Simulation summary

DFT-r2SCAN run on CsHSeO4 (P21/c) (remark: without LO-TO splitting) finished: highest phonon wavenumber at q = 0 (without LO–TO splitting) = 2899 1/cm
r2SCAN+rVV10 run on Bi2Ca2Se5 (P-3m1, no. 164) (remark: without LO-TO splitting) finished: highest phonon wavenumber at q = 0 (without LO–TO splitting) = 258 1/cm
DFT-r2SCAN run on ilmenite-type CuVO3 (R-3) (remark: without LO-TO splitting) finished: highest phonon wavenumber at q = 0 (without LO–TO splitting) = 711 1/cm
r2SCAN+rVV10 run on H4NO3V (Pbcm, no. 57) (remark: has imaginary modes; without LO-TO splitting) finished: highest phonon wavenumber at q = 0 (without LO–TO splitting) = 3424 1/cm
DFT-r2SCAN run on CuO8P2V (P21/m, no. 11) (remark: without LO-TO splitting) finished: highest phonon wavenumber at q = 0 (without LO–TO splitting) = 1211 1/cm
r2SCAN+rVV10 run on SSeW (P-6m2, no. 187) (remark: without LO-TO splitting) finished: highest phonon wavenumber at q = 0 (without LO–TO splitting) = 429 1/cm [experiment: SSeW (P3m1): highest zone-centre phonon 422 cm⁻¹ (film, 1 layer, 10 K, Raman)]
DFT-r2SCAN run on O7ReSm3 (Amm2, no. 38) (remark: without LO-TO splitting) finished: highest phonon wavenumber at q = 0 (without LO–TO splitting) = 789 1/cm
DFT-r2SCAN run on Sr3Ti2RuO9 (P-3m1) (remark: has imaginary modes; without LO-TO splitting) finished: highest phonon wavenumber at q = 0 (without LO–TO splitting) = 809 1/cm
r2SCAN+rVV10 run on Cu2CrS4 (P-42m) (remark: without LO-TO splitting) finished: highest phonon wavenumber at q = 0 (without LO–TO splitting) = 481 1/cm
DFT-r2SCAN run on La6ZrO12 (R-3) (remark: has imaginary modes; without LO-TO splitting) finished: highest phonon wavenumber at q = 0 (without LO–TO splitting) = 609 1/cm
DFT-r2SCAN run on Ag2ScAsSe4 (Imma) (remark: has imaginary modes; without LO-TO splitting) finished: highest phonon wavenumber at q = 0 (without LO–TO splitting) = 249 1/cm
r2SCAN+rVV10 run on AgOF2 (C2) (remark: without LO-TO splitting) finished: highest phonon wavenumber at q = 0 (without LO–TO splitting) = 1590 1/cm
r2SCAN+rVV10 run on GeSe (R-3m, no. 166) (remark: without LO-TO splitting) finished: highest phonon wavenumber at q = 0 (without LO–TO splitting) = 258 1/cm [experiment: GeSe (gamma, hexagonal layered, P63mc): highest zone-centre phonon 269 cm⁻¹ (Raman spectroscopy)]
r2SCAN+U run on Ca2VO4 (Pbam) (remark: has imaginary modes; without LO-TO splitting) finished: highest phonon wavenumber at q = 0 (without LO–TO splitting) = 713 1/cm
DFT-r2SCAN run on laurionite-type BaClHO (remark: without LO-TO splitting) finished: highest phonon wavenumber at q = 0 (without LO–TO splitting) = 3707 1/cm
DFT-r2SCAN run on O5Ta2 (Cmcm, no. 63) (remark: without LO-TO splitting) finished: highest phonon wavenumber at q = 0 (without LO–TO splitting) = 904 1/cm
DFT-r2SCAN run on melilite-type Ge2O7Sr2Zn (remark: without LO-TO splitting) finished: highest phonon wavenumber at q = 0 (without LO–TO splitting) = 853 1/cm
r2SCAN+U run on Fe2O5Ti (C2/c, no. 15) (remark: without LO-TO splitting) finished: highest phonon wavenumber at q = 0 (without LO–TO splitting) = 745 1/cm
DFT-r2SCAN run on antifluorite Mg2Pb (remark: without LO-TO splitting) finished: highest phonon wavenumber at q = 0 (without LO–TO splitting) = 217 1/cm
DFT-r2SCAN run on BaIrO6Te (P312, no. 149) (remark: without LO-TO splitting) finished: highest phonon wavenumber at q = 0 (without LO–TO splitting) = 672 1/cm
DFT-r2SCAN run on O11Sn4Sr4 (P1, no. 1) (remark: without LO-TO splitting) finished: highest phonon wavenumber at q = 0 (without LO–TO splitting) = 736 1/cm
DFT-r2SCAN run on ScSe2 (C2/m) (remark: without LO-TO splitting) finished: highest phonon wavenumber at q = 0 (without LO–TO splitting) = 294 1/cm
DFT-r2SCAN run on Ge2O6Sb (C2/c, no. 15) (remark: has imaginary modes; without LO-TO splitting) finished: highest phonon wavenumber at q = 0 (without LO–TO splitting) = 935 1/cm
DFT-r2SCAN run on FeNiS4 (P21/c, no. 14) (remark: without LO-TO splitting) finished: highest phonon wavenumber at q = 0 (without LO–TO splitting) = 466 1/cm
DFT-r2SCAN run on CO3Sr (P21/m, no. 11) (remark: without LO-TO splitting) finished: highest phonon wavenumber at q = 0 (without LO–TO splitting) = 1470 1/cm [experiment: CO3Sr (Pnma): highest zone-centre phonon 1546 cm⁻¹ (298 K, Raman spectroscopy)]
DFT-r2SCAN run on ordered FeSe1.5S0.5 (Pm, no. 6) (remark: without LO-TO splitting) finished: highest phonon wavenumber at q = 0 (without LO–TO splitting) = 369 1/cm
r2SCAN+rVV10 run on BaSe4TiZn (P4/nbm, no. 125) (remark: without LO-TO splitting) finished: highest phonon wavenumber at q = 0 (without LO–TO splitting) = 354 1/cm
r2SCAN+U run on Li-aegirine (FeLiO6Si2) (C2/c, no. 15) (remark: without LO-TO splitting) finished: highest phonon wavenumber at q = 0 (without LO–TO splitting) = 1098 1/cm
DFT-r2SCAN run on KO12Th2V3 (C2/c, no. 15) (remark: without LO-TO splitting) finished: highest phonon wavenumber at q = 0 (without LO–TO splitting) = 945 1/cm
r2SCAN+rVV10 run on cubic CdCl3Cs (Pm-3m, no. 221) (remark: without LO-TO splitting) finished: highest phonon wavenumber at q = 0 (without LO–TO splitting) = 246 1/cm
DFT-r2SCAN run on C2CaO6Pd (R-3, no. 148) (remark: without LO-TO splitting) finished: highest phonon wavenumber at q = 0 (without LO–TO splitting) = 1428 1/cm
DFT-r2SCAN run on LaAg(SO4)2 (P-3m1) (remark: has imaginary modes; without LO-TO splitting) finished: highest phonon wavenumber at q = 0 (without LO–TO splitting) = 1111 1/cm